Simulation summary

When the (110) surface of Ir4ZnAlB4 (C2/m) (11.3 Å film) is calculated with r2SCAN meta-GGA (remark: doubtful: it includes the strain energy of another functional's geometry), the E_surf is 2.5 J m⁻².
We ran DFT-LDA on cubic cesium hexachlorotellurate(IV) (No. 225) and found that its lattice parameter along the a axis is 10.08 Å, its D_calc is 3.928 g/cm^3, its mean nearest-neighbour distance is 2.768 Å and its minimum interatomic distance is 2.540 Å. In experiments on it, a = 10.45 Å (J1_1 (K2PtCl6 type)) and the density is 3.51 g/cm³ (cubic).
We ran rigid-ion Morse (force field) on BaSr4O5 (Immm) and found that its lowest optical phonon frequency at Γ (imaginary shown as negative) is 79.27 cm-1.
We ran PBE+D3(BJ) on a two-dimensional (2D) nanosheet of 4H-plumbous iodide (No. 186) (number of layers: 2) and found that its CBM effective mass is 0.26 m0.
When a neutral Cu interstitial in CaPbMo2O8 (I-4) (24-atom cell) is calculated with r2SCAN+rVV10, the calculated largest eigenvalue gap in the neighborhood of the Fermi level is 1.335 eV and the calculated HOMO-LUMO gap is 0.086 eV.
When titanium-site molybdenum in rhombohedral C2 Nb1 Ti1 (No. 166) (substitution level 1/7) is calculated with r2SCAN meta-GGA, the mean density of states in a window of roughly ±0.4 eV centred on EF is 0.320 states/eV per atom.
When a tetragonal Hf1 N3 Zr2(001) slab (No. 139) (film 6.9 angstroms in thickness) is calculated with WC (remark: doubtful: it includes the strain energy of another functional's geometry), the E_surf is 1.7 J m⁻².
We ran DFT (PBEsol) on the (11-20) surface of In3Al2As5 (R3m) (4.2 Å film) and found that its E_surf is 0.5 J m⁻².
We ran PBE+D3(BJ) on a two-dimensional (2D) nanosheet of monoclinic S3 Se7 Sn5 (No. 8) (number of layers: 2) (remark: doubtful) and found that its E_vac − E_CBM is 5.3 eV.
We ran DFT (PBE) on silicon-site bismuth in rhombohedral C2 Nb1 Si1 (No. 160) (substitution level 1/7) (remark: doubtful: it includes the strain energy of another functional's geometry) and found that its substitution energy is 3.0 eV.
We ran DFT (PBE) on a monoclinic Ge2 Si1 Sn1(001) slab (No. 12) (H-terminated 14.2 Å slab) and found that its E_vac − E_CBM is 4.1 eV.
When NaLiV2O6 (C2/c) is calculated with DFT (PBEsol), the mean atomic volume is 13 Å3/atom. Experimentally, it has a volume of 13.27 Å³/atom (diffraction).
When a (001) film of Cu (about 11 Å thick, with Pd for the outermost Cu) is calculated with DFT (PBE), the mean nearest-neighbour distance is 2.569 Å, the z_max − z_min of the atomic positions is 9.356 Å and the substituent–host NN distance in the slab is 2.664 Å.
When rhombohedral Al1 As3 Ga3 P1 (No. 160) is calculated with GFN1-xTB (tight binding), the mean atomic volume is 23 Å3/atom.
We ran revPBE on the (11-20) surface of MgCd2PAs (P3m1) (4.2 Å film) and found that its VBM depth below vacuum is 4.8 eV.
We ran revPBE on the (11-20) surface of CuPt-ordered Ga2AsSb (R3m) (8.5 Å film) and found that its E_vac − E_CBM is 3.6 eV.
When monoclinic Cl4 Cu1 Fe1 (No. 12) is calculated with rev-vdW-DF2, the average spacing between neighboring layers is 5.750 Å.
When Ti3GeO8 (P3m1) is calculated with optB88-vdW (remark: doubtful: it includes the strain energy of another functional's geometry), the ΔH_mix relative to TiO2 (P63/mmc) and GeO2 (P63/mmc) is -28.40 meV/atom.
When a two-dimensional (2D) nanosheet of romarchite (tin(II) oxide) (1-layer-thick film) is calculated with DFT-LDA, the E_vac − E_CBM is 2.8 eV. Experimentally, SnO (P4/nmm) has an electron affinity of 3.8 eV (printed film about 4 nm thick, UPS).
When monoclinic Ag1 Al3 Na2 O6 (No. 12) is calculated with DFT (PBEsol), the E_form is -2.3 eV atom⁻¹.
We ran DFT (PBEsol) on a (100) thin film of Ge1 Mo2 Si1 (~10 Å thick, outermost Mo replaced by V) and found that its mean density of states in a window of roughly ±0.2 eV centred on EF is 0.812 states/eV per atom.
We ran PET-OMAD-S (machine-learned potential) on tetragonal La1 Pb1 Sn2 (No. 123) and found that its E_form is -0.5 eV atom⁻¹.
When trigonal Ga1 In1 S2 (No. 164) is calculated with PET-OMat-S+D3(BJ) (machine-learned potential), the mean atomic volume is 24 Å3/atom.
When Ba (Im-3m) is calculated with DFT (PBEsol), the mean atomic volume is 58 Å3/atom. In experiments on it, the volume is 63.44 Å³/atom (300 K, diffraction).